Computed values

Q: What does DFT-r2SCAN give for Ta$_{2}$Hf$_{3}$ [P3m1, trigonal] (remark: doubtful: it includes the strain energy of another functional's geometry)?
A: The formation energy is 0.22 eV per atom.

Task: estimate the DFT-PBEsol result for Ge$_{7}$SeTe$_{6}$ [R3, rhombohedral] (remark: without LO-TO splitting).
Answer: highest zone-center phonon 170 cm⁻¹

Q: What does DFT-PBEsol give for pyrochlore Mn$_{2}$Y$_{2}$O$_{7}$?
A: The lattice constant a is 9.855 Å, the density is 5.548 g/cm³, the mean distance to the nearest neighbour is 1.967 Å, the shortest distance from Y to its first shell of neighbours is 2.134 Å and the longest distance from Y to its first shell of neighbours is 2.134 Å.
When Mn2Y2O7 (Fd-3m) is measured, a = 9.901 Å (powder).

Task: estimate the GFN1-xTB (tight binding) result for SC16 gallium monoarsenide [Pa$\bar{3}$, cubic].
Answer: volume 22.1 Å³ per atom
Measurements on GaAs (F-43m) find a volume of 22.59 Å³/atom (diffraction).

Task: estimate the DFT-PBE result for TiSnCa$_{2}$O$_{6}$ [Pmm2, orthorhombic].
Answer: elastic Debye temperature 343.3 K

Q: What does CHGNet 0.3.0 (machine-learned potential) give for CsCl-type VRu?
A: The longitudinal speed of sound in a polycrystal is 4.806 km/s, the transverse speed of sound in a polycrystal is 1.475 km/s and the elastic Debye temperature is 209.2 K.

Q: What does PET-OMAD-S (machine-learned potential) give for AlB2-type niobium diboride?
A: The volume is 9.1 Å³ per atom.

Q: What does DFT-PBE give for HgAu$_{2}$SiTe$_{4}$ [I$\bar{4}$2m, tetragonal]?
A: The volume is 31.9 Å³ per atom.

Q: What does DFT-PBEsol give for lacunar spinel GaV$_{4}$S$_{8}$ [F$\bar{4}$3m, cubic] (-0.8% biaxial strain in the (110) plane)?
A: The computed band gap is 0.00 eV.
Measurements on unstrained GaV4S8 (F-43m) find a band gap of 0.2 eV (single crystal, 300 K, extrapolation of the optical conductivity edge).

Q: What does DFT-PBEsol give for Ta$_{3}$HfO$_{8}$ [Pmmm, orthorhombic] (-3% uniaxial strain along [010])?
A: The density of states within about 0.4 eV of the Fermi level is 0.425 states/eV per atom, the energy relative to the unstrained cell is 13.17 meV/atom and the uniaxial stress, positive in tension is -11.72 GPa.

Q: What does DFT-r2SCAN give for TiSr$_{2}$GeO$_{6}$ [Fm$\bar{3}$m, cubic] (remark: doubtful)?
A: The electron effective mass is 1.65 electron masses.

Task: estimate the DFT-PBE result for Y2CaSe4 [Fd-3m].
Answer: electron effective mass 0.48 electron masses

Q: What does PBE+D3(BJ) give for ordered SnSSe$_{0.25}$Te$_{0.75}$ [Pm, monoclinic]?
A: The formation energy is -0.20 eV per atom.

Task: estimate the DFT (LDA) result for ordered Zr$_{0.25}$Ti$_{0.75}$O$_{2}$ [P1, triclinic] (-1% biaxial strain in the (001) plane).
Answer: computed band gap 2.22 eV

Q: What does DFT (LDA) give for Sn2SiC [P-6m2]?
A: The density of states within about 0.2 eV of the Fermi level is 0.562 states/eV per atom and the mean Fermi velocity is 5.955 10⁵ m/s.

Task: estimate the PET-OMat-S (machine-learned potential) result for InAgLi$_{4}$Ge$_{2}$ [R$\bar{3}$m, rhombohedral].
Answer: elastic constant C44 12.95 GPa